DFT results

- Cd<sub>2</sub>Zn<sub>2</sub>STe<sub>3</sub> [Pm, monoclinic], zinc-site aluminum (AlZn) (next to 4 Te), substitution level 1/8: SevenNet-l3i5 (machine-learned potential) energy of substitution -0.21 eV
- AgSn2Bi [Cmcm]: GAM mean density of states in a window of roughly ±0.2 eV centred on E<sub>F</sub> 0.474 states/eV per atom
- (1 0 1) Nb<sub>8</sub>Ru surface [I4/mmm, tetragonal], 12.3 Å thick film: r²SCAN average nearest-neighbor distance 2.683 angstrom, film thickness t from the outermost nuclear positions 11.02 angstrom, shortest interatomic distance 2.570 angstrom
- Hf2N2O [P21/m], (010) surface, 3.4 Å film: r2SCAN+rVV10 EA 2.53 eV
- wurtz-stannite Ag<sub>2</sub>CdSiS<sub>4</sub>, cadmium-site antimony (SbCd), substitution level 1/4: HSE a-axis lattice constant 7.986 angstrom, cell length b 6.920 angstrom, cell parameter along the c axis 6.623 angstrom, ⟨d<sub>NN</sub>⟩ (dopant site, 4-fold coordination) 2.803 angstrom, atomic volume change ΔΩ/Ω<sub>0</sub> 1.579 %
- Be<sub>12</sub>Au [I4/mmm, tetragonal], gold-site silver (AgAu), substitution level 1/4: r2SCAN+D3(BJ) energy of substitution 0.50 eV
- TiTaO<sub>4</sub> [P2<sub>1</sub>/c, monoclinic], neutral tantalum-on-titanium antisite (TaTi), 36-atom supercell, referenced to the pure elements: r2SCAN+D3(BJ) (remark: doubtful: it includes the strain energy of another functional's geometry) formation energy E<sub>f</sub> 1.88 eV
- La<sub>2</sub>Rh<sub>3</sub>Zn [R-3m, rhombohedral], zinc-site indium (InZn), substitution level 1/4: GGA-PBEsol mean density of states in a window of roughly ±0.4 eV centred on E<sub>F</sub> 0.502 states/eV per atom
- NiC<sub>4</sub>N<sub>2</sub>H<sub>8</sub>O<sub>4</sub> [C2/m, monoclinic], freestanding sheet, thickness 1 layer: r2SCAN+rVV10 cleaving energy 0.52 J m⁻²
- Mo<sub>3</sub>Al<sub>8</sub> [C2/m, monoclinic], aluminum-site lithium (LiAl) (site 4 of 4), substitution level 1/24: optB88-vdW (remark: doubtful: it includes the strain energy of another functional's geometry) energy of substitution 0.92 eV
- iron monosilicide (FeSi) [Pm-3m, cubic], iron-site silver (AgFe), doped with 6.25% silver: r2SCAN+rVV10 (remark: doubtful) mean density of states in a window of roughly ±0.4 eV centred on E<sub>F</sub> 0.394 states/eV per atom
- (11-20) V<sub>4</sub>AuSiC<sub>2</sub> surface [P-6m2, hexagonal], 5.8 Å thick film: r²SCAN work function Φ 4.14 eV
- LaAg<sub>3</sub>In<sub>2</sub> [P6<sub>3</sub>/mmc, hexagonal]: GGA-PBEsol bulk elastic modulus 79 GPa
- VMoSi<sub>4</sub> [Cmme, orthorhombic]: rSCAN mean density of states in a window of roughly ±0.4 eV centred on E<sub>F</sub> 0.303 states/eV per atom
- Mn<sub>8</sub>Co [I4/mmm, tetragonal]: PET-OMat-S (machine-learned potential) (remark: not the ground state) bulk elastic modulus 98 GPa
- Ba3Ti2O6 [I4/mmm], (101) surface, 11.7 Å film: optPBE-vdW mean density of states in a window of roughly ±0.2 eV centred on E<sub>F</sub> 0.531 states/eV per atom
- Mg<sub>3</sub>Pd, (11-20)-cut slab, around 12 angstroms thick, outermost magnesium swapped out for cadmium: HSE work function Φ 4.06 eV
- Sr<sub>4</sub>Mg<sub>3</sub>Al [P4/mmm, tetragonal], neutral magnesium vacancy (VMg) (8-fold site), 32-atom supercell, referenced to the pure elements: PET-MAD-S 1.6 (machine-learned potential) formation energy E<sub>f</sub> 0.53 eV
- MoMnF<sub>5</sub> [C2/c, monoclinic]: vdW-DF-C09 calculated widest DOS gap near the Fermi level E<sub>F</sub> 0.904 eV, calculated energy separation between the highest filled and lowest empty states 0.904 eV
- (11-20) Rb<sub>2</sub>NaMnH<sub>6</sub> surface [P-3m1, trigonal], 11.9 Å thick film: r²SCAN EA 1.67 eV
- ZrSiO4 [I41/amd], Ag substituting for Si, 1 in 6: B3PW91 calculated widest DOS gap near the Fermi level E<sub>F</sub> 3.132 eV, calculated energy separation between the highest filled and lowest empty states 2.155 eV, net spin magnetic moment per cell 1 μB, largest atomic spin magnetic moment 0.349 μB; vs experimental value: undoped ZrSiO4 (I41/amd): band gap = 7.1 eV (estimate from synchrotron-excited luminescence spectra)
- (1 1 0) NbGa surface [I4<sub>1</sub>/amd, tetragonal], 7.7 Å thick film: GGA-PBEsol γ<sub>surf</sub> 1.91 J m⁻²
- SrCaSe3S [Aem2]: SevenNet-l3i5 (machine-learned potential) speed of sound (shear waves, polycrystal) 2.224 km/s, θ<sub>D</sub>^el 250.9 K
- CaMgCu [P4/nmm]: PET-MAD-S 1.6 (machine-learned potential) formation energy from the elements -0.09 eV/atom